PbHfO3 [Pnma]
functional: PBEsol
volume: 13.6 Å³/atom
expt.: PbHfO3 (Pbam): volume 14.12 Å³/atom (diffraction)

tetragonal silver thiogallate, initially I-42d
functional: HSE06@PBE
computed band gap: 2.02 eV
expt.: band gap 2.73 eV (direct)

GeTiO4 [Cmmm]
functional: PBEsol
remark: doubtful
static dielectric constant: 65.2

ReVMo2S8 [Pmm2]
functional: r2SCAN+D3(BJ)
lattice constant a: 3.183 Å
lattice constant b: 11.87 Å
lattice constant c: 5.489 Å
density: 5.487 g/cm³
mean distance to the nearest neighbour: 2.366 Å
shortest distance from Mo to its first shell of neighbours: 2.383 Å

open-framework silicon (Si24) [Cmcm]
functional: HSE03
computed smallest direct gap: 0.997 eV
expt.: smallest direct gap 1.39 eV (powder, optical absorption edge)

In2CO [P3m1]
functional: HSEsol
computed band gap: 0.00 eV

Pt4TiBa [F-43m]
functional: PET-OMat-S (machine-learned potential)
formation energy: -0.37 eV/atom

sodium disilicate [P4/mmm], (100) biaxial strain, ε = +1%
functional: MACE-MPA-0+D3(BJ) (machine-learned potential)
volume: 9.7 Å³/atom
expt.: unstrained Na2Si2O5 (P21/c): volume 12.80 Å³/atom (diffraction)

Co3NiSi8 [C2/m], +0.8% biaxial strain in the (100) plane
functional: PET-OMat-S (machine-learned potential)
volume: 13.0 Å³/atom

Al3InP2As2 [Pmm2]
functional: PBE
lowest optical phonon at the zone centre (negative if imaginary): 61.68 cm⁻¹
mean electronic relative permittivity: 9.632
long-wavelength refractive index (mean over directions): 3.103

Ag2Co2AlGaO6 [Pmm2], +2.4% biaxial strain in the (001) plane
functional: RPBE
remark: not the ground state
magnetic moment: 0.52 μB/atom

Al2Ga2N3As [P3m1]
functional: PBEsol
density of states within about 0.2 eV of the Fermi level: 0.152 states/eV per atom

MnMgK2F6 [P4/mmm]
functional: PBE+U
lattice constant a: 4.163 Å
lattice constant c: 8.307 Å

GeSc2SeTe3 [Imm2], -1.6% [010] uniaxial strain
functional: r2SCAN
lattice constant a: 5.799 Å
lattice constant b: 5.725 Å
lattice constant c: 11.66 Å
density: 5.356 g/cm³
mean distance to the nearest neighbour: 2.815 Å

Ruddlesden-Popper ZrSr2O4 [I4/mmm]
functional: HSE06@PBE
computed smallest direct gap: 5.296 eV

Au2InAlSb4 [P222]
functional: LDA
density of states within about 0.2 eV of the Fermi level: 0.508 states/eV per atom

KCsNO8I [I-4m2], -1.2% [110] uniaxial strain
functional: PBE
volume: 19.5 Å³/atom

Cd2SSe [P3m1], P3m1 order with 50% unlike pairs
functional: PBEsol
volume: 26.5 Å³/atom

Ga2InAlO6 [P-3m1]
functional: PBEsol
remark: doubtful
hole mass (harmonic mean over directions): 1.710 m_e

dimolybdenum nitride [R-3m]
functional: LAK
formation energy: -0.26 eV/atom
expt.: Mo2N (phase not stated): formation enthalpy -19.5 kcal/mol (298 K)

α-gallium(III) oxide [R-3c]
functional: r2SCAN+D3(BJ)
hole mass (harmonic mean over directions): 1.377 m_e

A7 antimony
functional: PBEsol
density of states within about 0.2 eV of the Fermi level: 0.064 states/eV per atom

PbSnSSe [Pmm2], -1.5% biaxial strain in the (001) plane
functional: optB86b-vdW
volume: 26.9 Å³/atom

GeZr2SiO8 [Cmm2]
functional: PBE
volume: 10.9 Å³/atom

Cs3ScCl6 [Fm-3m]
functional: r2SCAN
volume: 37.4 Å³/atom
expt.: volume 34.44 Å³/atom (293 K, diffraction)

La2RuAlO6 [R-3], -1.5% uniaxial strain along [0001], other dimensions held
functional: PBE
magnetic moment: 0.10 μB/atom

CdMn5S [P4/mmm]
functional: MACE-MPA-0 (machine-learned potential)
formation energy: 0.13 eV/atom

AuAgClBr [P3m1]
functional: PBEsol
density: 6.541 g/cm³
mean distance to the nearest neighbour: 2.552 Å
lattice constant a: 4.368 Å
lattice constant c: 6.457 Å
mean distance from the Au site to its 4 nearest neighbours: 2.626 Å

NaAg4Br5 [C2/m], +2.4% biaxial strain in the (001) plane
functional: PBE
energy relative to the unstrained cell: 3.225 meV/atom
mean in-plane stress, positive in tension: 0.835 GPa

BiAsSe2Te, sheet, -2% biaxial strain in its plane
functional: PBE
electron effective mass: 0.10 m_e

aluminium sulfide [R-3c]
functional: PET-OMat-S (machine-learned potential)
volume: 17.5 Å³/atom

HfZrSr2O6 [Fm-3m]
functional: PBE
hole mass (harmonic mean over directions): 1.222 m_e